r2SCAN run on monoclinic Cu4Bi5S10 (C2/m) finished: ΔE_f = -0.36 eV/atom
r²SCAN+rVV10 run on tetragonal Ga2In2K (I4/mmm) finished: ΔE_f = -0.22 eV/atom
r²SCAN+rVV10 run on orthorhombic WBi2O6 (Aea2) finished: ΔE_f = -1.90 eV/atom; vs experimental value: WBi2O6 (Pca21): formation enthalpy = -1441 kJ/mol (oxide-melt solution calorimetry)
r2SCAN run on rhombohedral Fe4Mn4CaBa7O24 (R3m) finished: ΔE_f = -2.34 eV/atom